Calculated properties

| Crystal | Space group | System | Functional | Remark | Result | experiment |
|---|---|---|---|---|---|---|
| C15 ScNi₂ | - | - | r²SCAN | - | volume per atom 13.4 Å³/atom | volume = 13.72 Å³/atom (diffraction) |
| ordered TaS₀.₅Se₁.₅ | R3m | +3% isotropic strain within the (0001) plane | SCAN | doubtful | D(E) averaged from about 0.4 eV below to about 0.4 eV above E_F 0.558 states/eV per atom | - |
| Ba₂TiPbO₆ | Fm3̄m | - | PBE | doubtful | ε_s 59.1 | - |
| half-Heusler ZrPtGe | - | at the lattice parameters of TiPtGe | LDA | - | theoretical electronic band gap 1.37 eV | - |
| ordered Mo₀.₅W₀.₅S₂ | - | ultrathin sheet, uniaxial ΔL/L_0 = +1.5% along the in-plane direction orthogonal to a shortest lattice vector | GFN1-xTB (tight binding) | - | hole eff. mass (directional harmonic avg.) 1.104 mₑ; E_strain 1.935 meV/atom; uniaxial stress (tension positive) 1.340 N/m | - |
| C15 HfW₂ | Fd3̄m | - | SCAN | - | D(E) averaged from about 0.2 eV below to about 0.2 eV above E_F 0.429 states/eV per atom | - |
| CaGa2S4 | Cccm | -1.5% uniaxial strain along [100] | PBEsol | - | theoretical minimum direct band gap 2.690 eV | unstrained CaGa2S4 (orthorhombic, Fddd): band gap = 4.2 eV |
| LaAgPb₅ | P4/mmm | +0.75% isotropic strain within the (001) plane | PBE | - | volume per atom 31.1 Å³/atom | - |
| YGaN₂ | P3m1 | - | LDA | doubtful: it includes the strain energy of another functional's geometry | enthalpy of formation -1.09 eV per atom | - |
| cubic NaTaO₃ | Pm3̄m | at 16 GPa | HSE06@PBE | - | theoretical electronic band gap 4.30 eV | NaTaO3 (perovskite, Pnma) at ambient pressure: band gap = 4.0 eV (powder, diffuse reflectance) |
| tetragonal PbTiO₃ | - | - | HSEsol | - | theoretical minimum direct band gap 4.037 eV | - |
| TiVO₄ | Cmmm | - | PBEsol | - | enthalpy of formation -2.76 eV per atom | - |
| InGaO₃ | R3c | [11̄00], [112̄0] shear strain component = +5.4% | PBEsol | - | E_strain 8.358 meV/atom; shear stress τ 4.461 GPa | - |
| HfZrNiAl | F4̄3m | - | r²SCAN | - | D(E) averaged from about 0.2 eV below to about 0.2 eV above E_F 1.626 states/eV per atom; avg. Fermi velocity v_F 2.105 10⁵ m/s | - |
| Mn₅Ga₃ | P6₃/mcm | - | PBEsol | - | D(E) averaged from about 0.4 eV below to about 0.4 eV above E_F 0.845 states/eV per atom; spin polarisation in the vicinity of the Fermi level -6.18 %; largest single-site spin moment (m_max) 3.051 Bohr magnetons | - |
| ordered Si₀.₅Ge₀.₅ | P3̄m1 | under biaxial strain of +2.4% in the (0001) plane, other dimensions fixed | GFN1-xTB (tight binding) | without LO-TO splitting | top zone-centre optical mode 380 cm-1 | Si0.5Ge0.5 (diamond-type random alloy, Fd-3m): highest zone-centre phonon = 490 cm⁻¹ (film, 300 K, Raman scattering) |
| rock-salt BP | - | - | PBEsol+D3 | - | D(E) averaged from about 0.2 eV below to about 0.2 eV above E_F 0.374 states/eV per atom; avg. Fermi velocity v_F 10.93 10⁵ m/s | - |
| TiTaGeSi₃ | C2 | - | PET-OMat-S (machine-learned potential) | - | volume per atom 14.9 Å³/atom | - |
| Ge3N4 | P31c | +1.5% biaxial strain in the (11-20) plane | PBEsol | - | (112̄0) out-of-plane strain -1.093 % | - |
| MnFeAs | P4/nmm | +1% biaxial strain in the (001) plane | PBEsol | - | volume per atom 13.0 Å³/atom | unstrained MnFeAs (P4/nmm): volume = 14.00 Å³/atom (diffraction) |
| YInN₂ | P3̄m1 | at the lattice parameters of YScN₂ | HSE06 | - | theoretical minimum direct band gap 1.913 eV | - |
| Na₂SrSnO₄ | P6̄m2 | -1.6% uniaxial deformation along [0001] | PBE | - | volume per atom 16.4 Å³/atom | - |
| YAl₂N₃ | Cmc2₁ | -2% uniaxial deformation along [010] | PBEsol | - | hole eff. mass (directional harmonic avg.) 1.195 mₑ; E_strain 2.567 meV/atom; uniaxial stress (tension positive) -3.214 GPa | - |
| PbFCl-type SrFCl | - | -1.2% isotropic strain within the (001) plane | revPBE | - | effective mass of electrons 0.56 mₑ | - |
| 3R-MoTe₂ | - | - | rVV10 | - | lowest zone-center optical phonon frequency (negative if imaginary) 111.0 cm-1 | - |
| Si₅C₃Ge₂ | Imm2 | +2% uniaxial deformation along [001] | PBE | - | D(E) averaged from about 0.2 eV below to about 0.2 eV above E_F 0.149 states/eV per atom; E_strain 2.240 meV/atom; uniaxial stress (tension positive) 2.643 GPa | - |
| olivine LiMnAsO₄ | - | -0.5% uniaxial deformation along [001] | PBE | not the ground state | a 10.85 Å; b 6.223 Å; c lattice constant 4.950 Å; volumetric mass density 3.990 g/cm3; average nearest-neighbor distance ⟨d_NN⟩ 1.842 Å; minimum distance from As to its nearest neighbors 1.699 Å | - |
| 4H-GeC | - | under biaxial strain of +2% in the (0001) plane, other dimensions fixed | SCAN | - | hole eff. mass (directional harmonic avg.) 0.361 mₑ; E_strain 13.93 meV/atom; average in-plane stress (tensile positive) 9.576 GPa | - |
| Ru₃Pt | Pmm2 | +0.8% uniaxial deformation along [010] | WC | - | D(E) averaged from about 0.2 eV below to about 0.2 eV above E_F 1.088 states/eV per atom; avg. Fermi velocity v_F 3.888 10⁵ m/s | - |
| zinc-blende SiC | - | -2% isotropic strain within the (001) plane | MS2 | - | theoretical electronic band gap 1.46 eV | unstrained SiC (3C, F-43m): band gap = 2.3 eV (indirect) |
| Ge₂N₂O | Cmc2₁ | - | MACE-MPA-0 (machine-learned potential) | - | isotropic shear modulus μ (Hill approximation) 50.53 GPa; polycrystalline Young's modulus (Hill) 125.6 GPa | - |
| Hf₄AlN₃ | P6₃/mmc | - | optB88-vdW | doubtful: it includes the strain energy of another functional's geometry | enthalpy of formation -1.70 eV per atom | - |